Computed values

With GGA-PBEsol, we obtain for Co$_{2}$PdNi (P2$_{1}$/m, no. 11) a lattice parameter a of 5.137 Å, a lattice constant b of 2.563 Å, a unit-cell edge length c of 7.499 Å, a crystallographic density D$_{x}$ of 10.10 g/cm^3, a mean nearest-neighbor separation of 2.466 Å and a β angle of the conventional unit cell of 109.6 deg.
Calculations on CaNSe$_{3}$ (R$\bar{3}$, no. 148) with PBE+D3(BJ) yield a lattice parameter a of 6.282 Å, a unit-cell edge length c of 19.28 Å, a crystallographic density D$_{x}$ of 4.401 g/cm^3 and a mean nearest-neighbor separation of 2.090 Å.
With GGA-PBEsol, we obtain for Ba$_{2}$FeMoSe$_{6}$ (I4/m, no. 87) (P = 4.5 GPa) (remark: doubtful) a lattice parameter a of 6.372 Å, a unit-cell edge length c of 11.26 Å, a crystallographic density D$_{x}$ of 6.544 g/cm^3, a mean nearest-neighbor separation of 2.571 Å, a minimum first-shell coordination distance d$_{min}$ of Se of 2.318 Å and a maximum first-shell bond length around selenium of 2.661 Å.
With GGA-PBEsol, we obtain for RuCoAl2 (P4/mmm) (at 6 GPa) a lattice parameter a of 2.883 Å, a unit-cell edge length c of 5.751 Å, a crystallographic density D$_{x}$ of 7.432 g/cm^3, a mean nearest-neighbor separation of 2.480 Å, a minimum first-shell coordination distance d$_{min}$ of Al of 2.464 Å and a maximum first-shell bond length around aluminum of 2.983 Å.
When unstrained GaSb (F-43m) is measured, the density is 5.619 g/cm³ (single crystal, 293 K). Calculations on wurtzite gallium antimonide (P6$_{3}$mc, no. 186) (-2.4% uniaxial deformation along [11$\bar{2}$0]) with GGA-PBEsol yield a lattice parameter a of 4.307 Å, a unit-cell edge length c of 7.126 Å, a crystallographic density D$_{x}$ of 5.647 g/cm^3, a mean nearest-neighbor separation of 2.625 Å, a minimum first-shell coordination distance d$_{min}$ of Sb of 2.625 Å and a maximum first-shell bond length around antimony of 2.652 Å.
Calculations on NiAgCu2 (R3m) with GGA-PBE yield a lattice parameter a of 2.675 Å, a unit-cell edge length c of 25.65 Å, a crystallographic density D$_{x}$ of 9.203 g/cm^3, a mean nearest-neighbor separation of 2.558 Å, a minimum first-shell coordination distance d$_{min}$ of Ag of 2.675 Å and a maximum first-shell bond length around silver of 2.773 Å.
When TiO2 (Pbca) is measured, a = 5.145, b = 9.184, c = 5.447 Å (diffraction, on the paper's own axes). When unstrained TiO2 (brookite, Pbca) is measured, the density is 4.11 g/cm³. With GGA-PBE, we obtain for brookite titanium dioxide (Pbca, no. 61) (-1.5% equibiaxial strain in (100)) a lattice parameter a of 5.249 Å, a lattice constant b of 9.120 Å, a unit-cell edge length c of 5.422 Å, a crystallographic density D$_{x}$ of 4.088 g/cm^3, a mean nearest-neighbor separation of 1.882 Å and a minimum first-shell coordination distance d$_{min}$ of Ti of 1.860 Å.
With GGA-PBE, we obtain for RbYV2O6 (P4/mmm) a lattice parameter a of 3.878 Å, a unit-cell edge length c of 7.605 Å, a crystallographic density D$_{x}$ of 5.404 g/cm^3 and a mean nearest-neighbor separation of 2.071 Å.
With LDA, we obtain for Ti$_{2}$PtNiSi$_{4}$ (Pm, no. 6) a lattice parameter a of 5.303 Å, a lattice constant b of 3.620 Å, a unit-cell edge length c of 5.904 Å, a crystallographic density D$_{x}$ of 6.767 g/cm^3, a mean nearest-neighbor separation of 2.376 Å and a β angle of the conventional unit cell of 90.64 deg.
Calculations on Sr$_{2}$WO$_{5}$ (Pnma, no. 62) with GGA-PBE yield a lattice parameter a of 7.330 Å, a lattice constant b of 5.600 Å, a unit-cell edge length c of 11.05 Å, a crystallographic density D$_{x}$ of 6.428 g/cm^3, a mean nearest-neighbor separation of 2.060 Å and a minimum first-shell coordination distance d$_{min}$ of O of 1.851 Å.
With GGA-PBEsol, we obtain for CaSnPbCl$_{6}$ (P312, no. 149) (-2.4% equibiaxial strain in (0001)) a lattice parameter a of 6.902 Å, a unit-cell edge length c of 6.287 Å, a crystallographic density D$_{x}$ of 3.704 g/cm^3, a mean nearest-neighbor separation of 2.752 Å, a minimum first-shell coordination distance d$_{min}$ of Ca of 2.729 Å and a maximum first-shell bond length around calcium of 2.729 Å.
With r²SCAN, we obtain for Sc$_{3}$InAlN$_{5}$ (Cm, no. 8) (+1.2% equibiaxial strain in (100)) a lattice parameter a of 10.50 Å, a lattice constant b of 3.193 Å, a unit-cell edge length c of 7.792 Å, a crystallographic density D$_{x}$ of 5.094 g/cm^3, a mean nearest-neighbor separation of 2.172 Å and a minimum first-shell coordination distance d$_{min}$ of N of 2.119 Å.